Formula & Space group & experiment & Method & Result \\
\hline
ordered spinel Li$_2$NiMn$_3$O$_8$ & - & ordered moment 1.6 μB (for Ni, at 5 K, by neutron diffraction, on a powder), ordered moment 2.8 μB (cation-ordered cubic spinel, for Mn, 5 K, neutron powder diffraction) & r2SCAN+U & Ni magnetic moment -1.65 Bohr magnetons; Mn magnetic moment 2.63 Bohr magnetons \\
rhombohedral Hf$_3$Mn$_2$Co$_7$ & #166 & - & r2SCAN meta-GGA & Mn magnetic moment 3.10 Bohr magnetons \\
trigonal BaNpVO$_6$ & #149 & - & r2SCAN+U & Np magnetic moment 1.20 Bohr magnetons; V magnetic moment 0.75 Bohr magnetons; O magnetic moment -0.07 Bohr magnetons \\
Sr5Au2Ga & I4/mcm & - & r2SCAN meta-GGA & Ga magnetic moment -0.06 Bohr magnetons \\
CsCuAmS3 & Cmcm & - & r2SCAN+rVV10 & Cu magnetic moment -0.24 Bohr magnetons; Am magnetic moment 5.57 Bohr magnetons \\
triclinic ZnCr$_2$F$_{12}$ & #2 & - & r2SCAN+U+rVV10 & Cr magnetic moment 0.85 Bohr magnetons \\
tetragonal Fe$_5$Ga$_2$Al & #139 & - & r2SCAN meta-GGA & Ga magnetic moment -0.09 Bohr magnetons; Al magnetic moment -0.09 Bohr magnetons \\
rhombohedral Hf$_2$V$_3$Mn & #166 & - & r2SCAN meta-GGA & Hf magnetic moment 0.09 Bohr magnetons; V magnetic moment 1.00 Bohr magnetons; Mn magnetic moment -2.51 Bohr magnetons \\
BaCa4Ag2 & P21/m & - & r2SCAN meta-GGA & Ba magnetic moment 0.03 Bohr magnetons \\
Ba2SrIr & Cmcm & - & r2SCAN+rVV10 & Ir magnetic moment 0.04 Bohr magnetons \\
orthorhombic ScCrO$_4$ & #20 & - & r2SCAN+U & Cr magnetic moment 0.78 Bohr magnetons \\
tetragonal Ti$_3$Fe$_2$Ni & #123 & - & r2SCAN meta-GGA & Fe magnetic moment 1.54 Bohr magnetons; Ni magnetic moment 0.24 Bohr magnetons \\
monoclinic Zn$_2$WMoO$_6$ & #14 & - & r2SCAN+U & W magnetic moment 0.50 Bohr magnetons; Mo magnetic moment 1.74 Bohr magnetons \\
cubic MnNiRuGa & #216 & - & r2SCAN meta-GGA & Mn magnetic moment 3.46 Bohr magnetons; Ni magnetic moment 0.62 Bohr magnetons; Ru magnetic moment 0.15 Bohr magnetons \\
GdScBr6 & C2 & - & r2SCAN+rVV10 & Gd magnetic moment 6.97 Bohr magnetons \\
monoclinic La$_2$Y$_3$Pt$_2$ & #12 & - & r2SCAN meta-GGA & La magnetic moment 0.13 Bohr magnetons \\